DFT results

Compound & Symmetry & Case & Method & Remark & Result & measured \\
\hline
ordered Sn$_{0.25}$Si$_{0.75}$ & P3m1 & -1% uniaxial deformation along [0001] & DFT-PBEsol & - & lowest Γ-point phonon frequency excluding acoustic modes (imaginary reported as negative) 61.02 cm-1; direction-averaged lattice contribution to the thermal conductivity at 300 K 42.03 W m-1 K-1; lattice contribution to the thermal conductivity normal to the c axis at 300 K 49.68 W m-1 K-1; lattice thermal conductivity κ$_{L}$ along c at 300 K 26.75 W m-1 K-1; average lattice thermal conductivity of the isotopically pure crystal at 300 K 46.87 W m-1 K-1 & - \\
Sn$_{4}$PtPd$_{3}$ & Pm & - & DFT-r2SCAN & - & ρ$_{calc}$ 10.53 g cm⁻³; average nearest-neighbor distance ⟨d$_{NN}$⟩ 2.664 angstrom; unit-cell edge length a 6.132 angstrom; unit-cell parameter b 3.939 angstrom; c lattice constant 6.460 angstrom; β angle of the conventional unit cell 90.01 deg & - \\
CdTe & - & +1.6% uniaxial deformation along [110] & DFT-r2SCAN & without LO-TO splitting & highest optical phonon frequency at Γ 136 cm-1 & unstrained CdTe (F-43m): highest zone-centre phonon = 141 cm⁻¹ (Raman scattering) \\
Ag2ZnSnS4 & I-42m & +1.5% biaxial strain in the (001) plane & BEEF-vdW & - & average volume per atom 24 Å³ per atom & - \\